Simulation summary

- calcite-type GaBO3 (R-3c): DFT-PBEsol computed E_g^dir 4.160 eV
- Mo2S2SeTe, sheet: DFT (LDA) (remark: doubtful) electron affinity χ 3.65 eV
- K2PtBr6 (potassium hexabromoplatinate) (Fm-3m, no. 225), under 2 GPa: DFT-PBE electron effective mass 0.39 m_0
- PbSb (P4/mmm): PET-OMat-S (machine-learned potential) (remark: without LO-TO splitting) ω_max(Γ) 82 cm⁻¹
- BeCl2 (beryllium chloride) (P-3m1, no. 164): HSE06@PBE computed E_g^dir 7.658 eV
- Ga2NP (P3m1, no. 156): PET-OMat-S (machine-learned potential) volume per atom 16.1 Å³ per atom
- D022 TiAl3 (I4/mmm): LAK (remark: doubtful: it includes the strain energy of another functional's geometry) ΔH_f -0.43 eV atom⁻¹ [expt.: formation enthalpy = -146.4 kJ/mol, or -0.3793 eV/atom (DO22, 298 K)]
- K2Hg3Te4 (P-43m, no. 215), under 1 GPa: PET-OMAD-S (machine-learned potential) volume per atom 37.3 Å³ per atom
- ThIrAl (P-62m, no. 189): MACE-MPA-0 (machine-learned potential) volume per atom 20.8 Å³ per atom
- SbVC2 (P63mc): PET-OMat-S (machine-learned potential) G_Hill 38.20 GPa, Young's modulus (Voigt–Reuss–Hill average) 102.5 GPa, elastic constant C11 199.8 GPa, elastic constant C12 103.9 GPa, elastic constant C13 66.93 GPa, elastic constant C33 132.3 GPa
- β-copper(II) selenide: PET-MAD-S 1.6 (machine-learned potential) volume per atom 19.7 Å³ per atom [expt.: CuSe (P63/mmc): volume = 19.31 Å³/atom (diffraction)]
- Mg3CdZn4O8 (Pm): DFT-PBE ΔH_f -1.81 eV atom⁻¹
- VTaC2 (R-3m, no. 166): LAK electronic density of states near the Fermi level (within about 0.2 eV) 0.391 states/eV per atom, Fermi-surface average of v_F 5.073 10⁵ m/s
- HgI2, sheet: DFT-PBEsol electron affinity χ 4.20 eV
- A15 Mo3Pt (Pm-3n): DFT-PBEsol theoretical density 13.21 g/cm^3, avg. NN distance r_NN 2.549 Å, a 4.952 Å, average distance from the Pt site to its 12 nearest neighbors 2.768 Å [expt.: a = 4.987 Å (diffraction)]
- InGe2SbS5, nanosheet: LAK electron effective mass 0.68 m_0
- ZrSi5Ge6 (C2): DFT-PBEsol theoretical density 4.103 g/cm^3, avg. NN distance r_NN 2.418 Å, a 12.66 Å, unit-cell parameter b 5.701 Å, c 7.872 Å, ∠(a, c) of the conventional cell 108.1 °
- ZrTiSn2Te8 (P2/m): PBE+D3(BJ) theoretical density 6.528 g/cm^3, avg. NN distance r_NN 2.845 Å, a 6.286 Å, unit-cell parameter b 3.864 Å, c 14.64 Å, ∠(a, c) of the conventional cell 91.94 °
- L10 MnGa (P4/mmm), spins alternating (100) planes: DFT-PBEsol computed E_gap 0.00 eV
- CaTaO3 (Pm-3m, no. 221): DFT-PBEsol ΔH_f -2.88 eV atom⁻¹
- chalcopyrite zinc silicon arsenide: mBJ directionally averaged hole effective mass (harmonic mean) 0.240 m_0
- Cu3In (P-3m1, no. 164): PET-OMAD-S (machine-learned potential) volume per atom 14.4 Å³ per atom
- tetragonal BTO, uniaxially strained by -1% along [100]: optB86b-vdW (remark: doubtful) directionally averaged hole effective mass (harmonic mean) 1.240 m_0
- Ga5AlN6 (P3m1, no. 156), +2.4% biaxial (0001) strain at constant perpendicular cell length: DFT-PBEsol strain energy 18.00 meV/atom, average in-plane stress (tensile positive) 10.34 GPa
- Pb3Hf2SnO9 (P3m1, no. 156): DFT-PBEsol a 5.800 Å, c 7.203 Å, theoretical density 9.824 g/cm^3, avg. NN distance r_NN 2.115 Å
- zinc-blende ScN (F-43m): WC computed E_g^dir 2.348 eV [expt.: ScN (rock-salt, Fm-3m): smallest direct gap = 2.1 eV]
- FeSb2 (iron diantimonide) (Pnnm, no. 58), Pnn2 prior to structural relaxation: rVV10 energy difference ΔE with respect to the Pnnm phase 0.00 meV/atom
- RuCoSi4 (R-3m): revPBE volume per atom 14.2 Å³ per atom
- K2ScBO4 (F-43m, no. 216): MS2 electron effective mass 0.47 m_0
- ordered ZnSe0.6Te0.4 (Imm2, no. 44), +2% [001] uniaxial strain, lateral dimensions fixed: DFT-PBEsol directionally averaged hole effective mass (harmonic mean) 0.369 m_0, strain energy 1.927 meV/atom, axial stress under uniaxial loading (tensile positive) 1.571 GPa
- Pt3Se2Te4 (C2/m), C2/m order with 39% unlike pairs: PBE+D3(BJ) ΔH_f -0.36 eV atom⁻¹
- Ti3Nb3Al2C4 (P-3m1, no. 164), +2% isotropic strain within the (0001) plane: DFT-PBE electronic density of states near the Fermi level (within about 0.4 eV) 0.341 states/eV per atom